First-principles data

## Pt2Pd2Zn (Immm)
r2SCAN meta-GGA results
volume: 14.8 Å³/atom

## S1 Sn6 Te5 (#164)
DFT-LDA results
volume: 29.1 Å³/atom

## ordered TlCd0.5Zn0.5F3 (#123), at a pressure of 6 GPa
DFT-LDA results
volume: 13.8 Å³/atom

## Cu3 Ni1 Sc4 (#123)
TM results
volume: 16.4 Å³/atom

## Cu3 S4 Sb1 (#215), +1.2% axial strain in the [111] direction
HSE06 hybrid DFT results
volume: 19.8 Å³/atom
lab value: unstrained Cu3 S4 Sb1 (I-42m): volume 19.49 Å³/atom (diffraction)

## Hf1 Mo1 N4 Zr2 (#47)
SevenNet-0 (machine-learned potential) results
volume: 11.6 Å³/atom

## Ir1 Mo2 Nb1 (#40)
r2SCAN meta-GGA results
volume: 15.9 Å³/atom

## Al4 As5 B1 (#82)
AM05 results
volume: 20.8 Å³/atom

## Mg1 P2 Zn2 (#164)
r2SCAN meta-GGA results
volume: 17.3 Å³/atom

## Mg2 N2 Zn1 (#139)
r²SCAN-L results
volume: 11.8 Å³/atom

## Li2In (Cmcm)
MACE-MPA-0 (machine-learned potential) results
volume: 18.7 Å³/atom

## Rh1 Ru1 Sc1 Zr1 (#216)
GGA-PBEsol results
volume: 16.5 Å³/atom

## Ag1 Al1 S1 Se1 (#24)
MS2 results
volume: 22.6 Å³/atom

## ordered Cs0.5K0.5Br0.5I0.5 (#160), +1% axial strain in the [0001] direction
PET-OMat-S (machine-learned potential) results
volume: 48.5 Å³/atom

## Sc2PdZn (P4/mmm)
r2SCAN meta-GGA results
volume: 18.1 Å³/atom

## Ca6 O8 Sn1 (#225), at a pressure of 4.5 GPa
r²SCAN+D3(BJ) results
volume: 13.8 Å³/atom

## Cu2HgGeS2Te2 (Fmm2), +1.6% biaxial strain in the (010) plane
r2SCAN meta-GGA results
volume: 24.7 Å³/atom

## C3 F1 La2 Li1 O9 (#187)
vdW-DF2 results
volume: 12.6 Å³/atom

## Cs1 F1 H2 Sr1 (#123), biaxially strained by +2% in the (001) plane
GGA-PBEsol results
volume: 22.6 Å³/atom

## C3 N6 Sc2 (#12)
GGA-PBEsol results
volume: 10.7 Å³/atom

## ordered Mg0.75Zn0.25Se0.75Te0.25 (#8)
HSE06 hybrid DFT results
volume: 27.2 Å³/atom

## Al1 La1 O8 Ta2 (#44)
MACE-MPA-0 (machine-learned potential) results
volume: 13.4 Å³/atom

## Au1 Ga7 (#225)
GGA-PBEsol results
volume: 17.4 Å³/atom

## Cu2 Mn1 Se4 Si1 (#121), biaxially strained by +1.6% in the (001) plane
r²SCAN+rVV10 results
volume: 21.6 Å³/atom

## B2 Fe1 O6 Y1 (#148)
r2SCAN meta-GGA results
remark: not the ground state
volume: 10.4 Å³/atom

## Cd1 Pb2 Sn1 Te4 (#10)
GGA-PBEsol results
volume: 31.1 Å³/atom

## ordered ZnSe0.5Te0.5 (#156), at a pressure of 2 GPa
PET-MAD-S 1.6+D3(BJ) (machine-learned potential) results
volume: 24.3 Å³/atom

## Ba1 Br2 H1 (#10)
r²SCAN+D4 results
volume: 28.8 Å³/atom

## ordered Mg0.2Cd0.8Se0.4Te0.6 (#160), at a pressure of 4 GPa
DFT-LDA results
volume: 28.8 Å³/atom

## Al1 Ru7 (#225)
GFN1-xTB (tight binding) results
volume: 13.4 Å³/atom

## C3 Hf1 Zr2 (#156), biaxially strained by -0.8% in the (0001) plane
SevenNet-l3i5 (machine-learned potential) results
volume: 16.3 Å³/atom

## Nb1 Pt2 (#71), biaxially strained by -0.8% in the (001) plane
rVV10 results
volume: 16.5 Å³/atom
lab value: unstrained Nb1 Pt2 (Immm): volume 15.60 Å³/atom (diffraction)